{"formula": "alpha-germanium selenide", "case": "+1.5% isotropic strain within the (001) plane", "xc": "rev-vdW-DF2", "volume [Å³ per atom]": 23.8, "measured": "unstrained GeSe (Pnma): volume = 22.57 Å³/atom (diffraction)"}